First-principles data

Mg<sub>2</sub>OS (Pmmn), P = 6 GPa by PET-OMat-S (machine-learned potential) → volume 13 Å³/atom
yttrium magnesium platinum antimonide YMgPt<sub>2</sub>Sb<sub>2</sub> (P-4m2) by PBEsol → density of states within about 0.4 eV of the Fermi level 0.329 states/eV per atom, shear modulus (Hill average) 46.22 GPa, Young's modulus (Hill average) 120.9 GPa, highest zone-centre vibration of the computed cell 236.0 cm⁻¹, energy of mixing from MgPtSb and YPtSb in the F-43m structure 32.11 meV/atom, Poisson's ratio (Hill average) 0.308
Sr₆Sb₂AsBr₃ (#12) by r2SCAN+D3(BJ) (remark: doubtful: it includes the strain energy of another functional's geometry) → formation energy -1.8 eV/atom
Ta-Cr-Mn-Fe compound Ta<sub>2</sub>CrMn<sub>2</sub>Fe (C2/m) by r2SCAN+rVV10 (remark: doubtful) → theoretical band gap 0.0 eV
La-Ce-Ir-Ga compound LaCeIr<sub>2</sub>Ga<sub>6</sub> (Amm2), +1% isotropic strain within the (001) plane by SOGGA → volume 19 Å³/atom
cesium thallium oxide CsTlO<sub>2</sub> (R-3m), -1.5% isotropic strain within the (0001) plane by r2SCAN → lowest optical phonon at the zone centre (negative if imaginary) 52.16 cm⁻¹, mean electronic relative permittivity 5.025, long-wavelength refractive index (mean over directions) 2.242
Mg2BeBN3 (P63/mmc) by SevenNet-0 (machine-learned potential) → elastic constant C44 31.86 GPa, Poisson's ratio (Hill average) 0.337, longitudinal speed of sound in a polycrystal 8.622 km/s, transverse speed of sound in a polycrystal 4.275 km/s, elastic Debye temperature 644.7 K
cadmium yttrium silicide Cd<sub>2</sub>YSi<sub>2</sub> (I4/mmm) by PET-MAD-S 1.6 (machine-learned potential) → volume 20 Å³/atom
francium yttrium selenide FrYSe<sub>2</sub> (R-3m) by PET-MAD-S 1.6+D3(BJ) (machine-learned potential) → elastic constant C44 17.38 GPa, Poisson's ratio (Hill average) 0.243, longitudinal speed of sound in a polycrystal 3.192 km/s, transverse speed of sound in a polycrystal 1.861 km/s, elastic Debye temperature 191.1 K
lanthanum molybdenum sulfide La<sub>6</sub>MoS<sub>12</sub> (R-3) by HSE06 → theoretical smallest direct gap 1.152 eV
Y-Hg-Ga compound Y<sub>3</sub>Hg<sub>2</sub>Ga (P4/mmm), same cell size and shape as Y<sub>3</sub>Au<sub>2</sub>Ga by PBEsol → lowest optical phonon at the zone centre (negative if imaginary) 57.42 cm⁻¹
ScMnAsO (P4/nmm), +1% isotropic strain within the (001) plane by CHGNet 0.3.0 (machine-learned potential) (remark: without LO-TO splitting) → highest zone-center phonon 472 cm-1
NbCoNiAl (F-43m) by r2SCAN → magnetic moment 0.4 μB/atom
indium selenide InSe (C2/m), +1.5% isotropic strain within the (100) plane by rVV10 (remark: doubtful: it relaxed to a cell whose proportions differ from the given one's by over 8%) → lowest optical phonon at the zone centre (negative if imaginary) 51.93 cm⁻¹
ZnTlInSnP<sub>4</sub> (I-4) by PBEsol (remark: doubtful: the gap is so narrow that the bands may be inverted) → electron effective mass 0.03 m_e
magnesium cadmium selenide MgCd<sub>4</sub>Se<sub>5</sub> (R3m) by PBEsol → hole mass (harmonic mean over directions) 0.214 m_e, shear modulus (Hill average) 15.30 GPa, Young's modulus (Hill average) 41.73 GPa, elastic constant C11 76.58 GPa, elastic constant C12 40.93 GPa
Ba-Al compound BaAl<sub>5</sub> (P6/mmm) by PET-OMat-S (machine-learned potential) → lowest optical phonon at the zone centre (negative if imaginary) 60.35 cm⁻¹
aluminum phosphide AlP (P4<sub>2</sub>/mnm) by BLYP → energy relative to the zinc blende structure 61.93 meV/atom
zinc aluminum selenide ZnAl<sub>2</sub>Se<sub>4</sub> (P-42m) by LDA → volume 23 Å³/atom [experimental value: ZnAl2Se4 (I-4): volume = 23.58 Å³/atom (diffraction)]
LiCdSeCl (R3m) by HSE06 → electron effective mass 0.22 m_e
Al3GaC2O2 (Fmm2), +0.8% uniaxial strain along [010] by HISS → theoretical smallest direct gap 2.915 eV, energy relative to the unstrained cell 0.538 meV/atom, uniaxial stress, positive in tension 1.937 GPa
W-Ru compound W<sub>4</sub>Ru<sub>3</sub> (R3m) by HSE06 → density of states within about 0.2 eV of the Fermi level 0.527 states/eV per atom
magnesium mercury zinc sulfide Mg<sub>2</sub>HgZnS<sub>4</sub> (P-4m2) by optB88-vdW → theoretical smallest direct gap 1.739 eV
AuTlBr4 (C2/m) by HSE06 → theoretical band gap 1.5 eV